DFT results

| Compound | Symmetry | Functional | Calculated minimum vertical band gap [eV] | lab value |
|---|---|---|---|---|
| β-TaNO | P21/c | HSEsol | 3.272 | smallest direct gap 2.67 eV (powder, optical) |